DFT results

According to PBE, In₂GaAlP₄ [Pmm2, No. 25] has an electron effective mass of 0.10 electron masses.

According to r2SCAN+D3(BJ), CdSnO₂ [P4mm, No. 99] (external pressure of 1 GPa) has a computed smallest direct gap of 1.257 eV.

At the SevenNet-0 (machine-learned potential) level, Pt₆Ge₂Si [P6̄2m, No. 189] (uniaxial [11̄00] strain of +2%, laterally clamped) shows an energy relative to the unstrained cell of 1.236 meV/atom and a uniaxial stress, positive in tension of 2.436 GPa.

At the PBE level, SiC (silicon carbide) [P6̄m2, No. 187] shows a density of states within about 0.2 eV of the Fermi level of 0.285 states/eV per atom, a mean Fermi velocity of 10.78 10⁵ m/s and an energy relative to the R3m structure of 1305 meV/atom.

Experimentally, unstrained CsBr (Pm-3m) has a band gap of 7.18 eV. At the LDA level, CsCl-type CsBr [Pm-3m] (+1.2% biaxial strain in the (110) plane) shows a computed band gap of 4.5 eV.

According to PBE, Ta₃S₄ [C2/m, No. 12] has a mean distance from the S site to its first shell of neighbours of 2.540 Å.

Measurements on Na2CdPb (F-43m) find a volume of 25.22 Å³/atom (diffraction). At the LDA level, Na2CdPb [F-43m] shows a volume of 23 Å³ per atom.

According to AM05, CuS (copper monosulfide) [Fm3̄m, No. 225] (lattice parameters set to CuSe values) has a computed band gap of 0.0 eV.

At the revPBE level, TaNbC₂ [P4/mmm, No. 123] shows a volume of 11 Å³ per atom.

At the r2SCAN level, ScFe₅Sn₂C₂ [I4/mmm, No. 139] (remark: not the ground state) shows a magnetic moment of 1.2 μB per atom.

At the RPBE level, AuAg₃Sn₄ [P2/m, No. 10] (lattice parameters set to AuCu₃Sn₄ values) shows a density of states within about 0.2 eV of the Fermi level of 0.323 states/eV per atom.

At the HSEsol level, GaSc₂BN₄ [Pm, No. 6] shows a computed band gap of 3.0 eV.